DFT results

When unstrained AlSb (zincblende, F-43m) is measured, the smallest direct gap is 2.22 eV (298 K, electroreflectance). Within HSE06, AlSb (F-43m) (-3% uniaxial strain along [111], other dimensions held) is found to have a calculated minimum vertical band gap of 2.224 eV.
Measurements on unstrained BeO (P63mc) find a volume of 6.90 Å³/atom (diffraction). Within PBEsol, bromellite (BeO) (-1% strain applied along the [11-20] axis) is found to have a mean atomic volume of 7 A^3/atom.
As1 Ca4 P11 (#1) (+2% (100) biaxial strain) was studied in QSGW, where its calculated band gap equals 2.1 eV.
C3 Si4 Sn3 (#160) (+3% (0001) biaxial strain) was studied in PBEsol, where its direction-averaged in-plane stress σ_ip (positive for tension) equals 4.006 GPa.
Within TPSS, α-Sn (Fd-3m) (+6.75% shear strain between [110] and [001]) is found to have a DOS within ~0.2 eV of E_F of 0.091 states/eV per atom, an E_strained − E_unstrained of 12.73 meV/atom and a stress in shear of 1.769 GPa.
When Ge (Fd-3m) at ambient pressure is measured, the volume is 22.64 Å³/atom (298 K, diffraction). α-Ge (pressure: 2 GPa) was studied in GFN1-xTB (tight binding), where its mean atomic volume equals 24 A^3/atom.
Si1 Ta1 Zr1 (#69) was studied in HISS, where its mean atomic volume equals 17 A^3/atom.
Within r²SCAN, Si5 Sn1 (#119) (pressure: 3 GPa) is found to have a wavenumber of the lowest-lying optical phonon at the Brillouin zone centre (negative if imaginary) of 88.40 cm-1, a mean κ_lat (T = 300 K) of 50.45 W m⁻¹ K⁻¹, a κ_L (⊥ c, 300 K) of 58.58 W m⁻¹ K⁻¹ and an orientation-averaged phonon thermal conductivity at 300 K for isotopically pure material of 55.25 W m⁻¹ K⁻¹.
Mo1 N4 W3 (#38) was studied in PBEsol, where its mass density equals 14.56 g/cc, its mean NN distance equals 2.162 Å, its a equals 2.844 Å, its b-axis lattice constant equals 5.728 Å, its unit-cell parameter c equals 9.851 Å and its ⟨d_NN⟩ (Mo site, 6-fold coordination) equals 2.213 Å.
Within DD-r²SCANH, Au1 S2 Sc1 (#166) is found to have a calculated minimum vertical band gap of 3.220 eV.
Al2 In2 S3 Te3 (#8) was studied in r²SCAN+D3(BJ), where its mean atomic volume equals 28 A^3/atom.
Ga1 In5 P6 (#156) was studied in GFN1-xTB (tight binding), where its mean atomic volume equals 26 A^3/atom.
C2 Ta1 Ti3 (#6) was studied in HSEsol, where its calculated band gap equals 0.0 eV.
Li2 S1 Sc2 Se4 Zn1 (#8) was studied in PET-OMat-S+D3(BJ) (machine-learned potential), where its Θ_D (elastic) equals 179.4 K.
S2 Se3 Sn3 Te1 (#1) was studied in r²SCAN (remark: doubtful), where its m_e* equals 0.34 mₑ.
Ca1 Cd1 Se5 Zn3 (#44) was studied in r²SCAN, where its calculated band gap equals 1.6 eV.
Within r²SCAN, Au1 Ba2 N1 (#166) is found to have a m_e* of 0.26 mₑ.
Within GFN1-xTB (tight binding), Bi2 Ge1 Se1 Te3 (#160) (+3.6% (11-20) biaxial strain) is found to have an E_strained − E_unstrained of 17.51 meV/atom and a direction-averaged in-plane stress σ_ip (positive for tension) of 2.611 GPa.
Cl1 K2 N2 (#12) was studied in HSE12s, where its calculated band gap equals 0.0 eV.
Within rVV10, BaSeSO6 (R3) is found to have a mass density of 2.886 g/cc, a mean NN distance of 1.695 Å, an a of 6.387 Å, a mean separation ⟨d⟩ between sulfur and its 3 closest neighbors of 1.474 Å and a mean separation ⟨d⟩ between selenium and its 3 closest neighbors of 1.676 Å.
Within TASK, Be1 Se6 Zn5 (#156) is found to have an orientationally averaged effective hole mass (harmonic average) of 0.443 mₑ.
As3 Cs1 Mg4 (#123) was studied in PBEsol, where its orientationally averaged effective hole mass (harmonic average) equals 1.040 mₑ, its shear modulus (VRH average) equals 19.17 GPa, its E_Hill equals 46.98 GPa, its elastic constant C11 equals 78.60 GPa and its elastic constant C12 equals 14.21 GPa.
C2 Hf1 Mo3 N4 Zr2 (#38) was studied in HSE06 (remark: doubtful: the cell and its end members may not have kept one structure), where its energy of mixing ΔE_mix (reference states: Hf2ZrCN2 and Mo2ZrCN2, both in space group I4/mmm) equals -6.386 meV/atom.
Hf1 S2 Se2 Zr1 (#1) was studied in rVV10, where its mean atomic volume equals 24 A^3/atom.
Within HSE06, TiAl3 (Pm-3m) (at 12 GPa) is found to have a DOS within ~0.2 eV of E_F of 0.451 states/eV per atom and a mean Fermi velocity ⟨v_F⟩ of 6.097 10⁵ m/s.
Within optB88-vdW, Ir1 O6 Ru1 Sr1 (#149) is found to have a mean atomic volume of 14 A^3/atom.
Hg2 Si2 Sr1 (#139) was studied in PBEsol+D3(BJ) (remark: doubtful: it includes the strain energy of another functional's geometry), where its formation energy from the elements equals -0.2 eV/atom.
Within PBEsol, Pd1 Ta4 (#69) is found to have a compression modulus of 211 GPa.
Pd1 Rh1 Ti4 (#123) was studied in PBEsol, where its compression modulus equals 165 GPa.
Within optB88-vdW, Pt2 S3 Te1 (#156) (+1.5% (0001) biaxial strain) is found to have a mean atomic volume of 21 A^3/atom.
Within PBEsol, Cl2 Cu1 K1 (#166) is found to have a mean atomic volume of 35 A^3/atom.
Within HSE06, Si2 Ta1 W1 (#187) (at the lattice parameters of WMoSi2) is found to have a calculated band gap of 0.0 eV.